Simulation summary

Crystal  Space group  System  Theory  Remark  Highest zone-center phonon [cm⁻¹]  lab value
tetragonal Hg4 S1 Se1 Te2  No. 121  under uniaxial strain of +2.4% in the [110] direction  Stillinger-Weber (force field)  without LO-TO splitting  322  -
rhombohedral As3 Ga2 In2 Sb1  No. 160  -  r2SCAN  without LO-TO splitting  252  -
hexagonal Cu1 Rb1 Se1  No. 187  -  SevenNet-l3i5 (machine-learned potential)  without LO-TO splitting  164  -
ZrSnS2Te2  P3m1  +1.5% uniaxial strain along [11-20], other dimensions held  r²SCAN+D3(BJ)  without LO-TO splitting  298  -
tetragonal Pt2 Si1 Ti3  No. 123  fixed Ti$_3$Pt$_2$Ga cell  PET-OMat-S (machine-learned potential)  without LO-TO splitting  313  -
rhombohedral I4 Mg1 V1  No. 166  under uniaxial strain of +1.2% in the [11$\bar{2}$0] direction  rVV10  without LO-TO splitting  265  -
tetragonal Al4 Cu3 Rh1  No. 123  -  HSE06  without LO-TO splitting  354  -
cubic Ba2 Ga1 O6 V1  No. 225  -  r2SCAN  without LO-TO splitting  727  -
hexagonal Ir1 La1 Zn1  No. 187  -  r2SCAN  without LO-TO splitting  215  -
cubic mercury telluride  No. 216  under uniaxial strain of -1% in the [111] direction  PBEsol  without LO-TO splitting  110  HgTe (zinc blende, F-43m): highest zone-centre phonon 116 cm⁻¹ (film, 1.5 K, resonant Raman scattering)
tetragonal Ag2 Mg1 Se4 Sn1  No. 121  -  PBEsol  without LO-TO splitting  274  -
2H-tungsten disulfide  No. 194  +2% (0001) biaxial strain  r²SCAN+D3(BJ)  without LO-TO splitting  433  unstrained WS2 (P63/mmc): highest zone-centre phonon 438.3 cm⁻¹ (powder, 300 K, infrared reflectance)
tetragonal Cu1 Mo1 Nb1  No. 129  -  r2SCAN  without LO-TO splitting  254  -
tetragonal In3 Li1 Sb2 Te2  No. 115  -  r2SCAN  without LO-TO splitting  313  -
monoclinic Se8 Sn3 Ti1  No. 10  under uniaxial strain of +2.4% in the [100] direction  r²SCAN+D3(BJ)  without LO-TO splitting  273  -
monoclinic O8 Sc4 Ti1  No. 12  -0.75% (010) biaxial strain  PBEsol  without LO-TO splitting  707  -